Computed values

Compound  Space group  Case  Method  V/N [Å³ per atom]  observed
MnFePtPd9  P3m1, #156  -  MACE-MPA-0 (machine-learned potential)  15.2  -
Nb2CSi  R-3m, #166  P = 15 GPa  PET-MAD-S 1.6 (machine-learned potential)  13.2  -
GeSnSeTe  R3m, #160  -  WC  27.3  -
K2PtH4  I4/mmm, #139  under uniaxial strain of -1.6% in the [100] direction  PET-OMat-S (machine-learned potential)  18.6  -
AuCu2  P-3m1  -1% uniaxial strain along [0001]  revPBE  14.7  -
AgVS3  R3c, #161  -  r2SCAN meta-GGA  18.9  -
Ga2Al3P4As  R3m  -  GFN1-xTB (tight binding)  21.9  -
WMo2Ni2  C2/m, #12  under uniaxial strain of +1% in the [100] direction  DFT (PBE)  14.0  -
Ru3Co  Cmmm, #65  -  DFT-LDA  12.9  -
GaB3N4  Imm2, #44  P = 3 GPa  rev-vdW-DF2  9.7  -
CaSrHf2O6  P4/mmm, #123  -  DFT (PBEsol)  13.6  -
Rb3CsCl3I  Pm-3m, #221  under uniaxial strain of +2% in the [110] direction  DFT-LDA  37.7  -
ZrCl4  P2/c, #13  -  PBE+D3(BJ)  27.2  volume = 27.82 Å³/atom (diffraction)
Sn2S3Se  Pmc21  +2% uniaxial strain along [010]  PBE+D3(BJ)  23.7  -
In5P4Sb  I-4m2, #119  under uniaxial strain of -2% in the [100] direction  GFN1-xTB (tight binding)  27.7  -
GaAl2BN4  Pm  -  DFT-LDA  9.3  -